Computed values

cubic CsAu (#221), P = 2 GPa by PET-OMat-S+D3(BJ) (machine-learned potential) → volume per atom 34.1 A^3/atom; vs experimental value: CsAu (Pm-3m) at ambient pressure: volume 38.71 Å³/atom (diffraction)
Al7PSb6 (I-4m2) by PET-MAD-S 1.6+D3(BJ) (machine-learned potential) → volume per atom 27.7 A^3/atom
C18H8Se4 (P21/c) by HSE06+D3 → volume per atom 13.1 A^3/atom
tetragonal Ta$_{3}$Nb$_{2}$Rh (#123), under biaxial strain of -1.5% in the (001) plane by PBEsol → volume per atom 16.7 A^3/atom
triclinic C$_{8}$H$_{7}$BrO$_{2}$ (#2) by PET-OMat-S+D3(BJ) (machine-learned potential) → volume per atom 10.4 A^3/atom; vs experimental value: volume 10.70 Å³/atom (173 K, diffraction)
tetragonal In$_{2}$SbAs (#115), -0.5% axial strain in the [110] direction by LDA → volume per atom 30.6 A^3/atom
hexagonal Zr$_{4}$O$_{2}$SbS (#187) by HISS → volume per atom 15.8 A^3/atom
monoclinic Nb$_{6}$Cr (#12), under biaxial strain of +1% in the (010) plane by PET-MAD-S 1.6 (machine-learned potential) → volume per atom 17.4 A^3/atom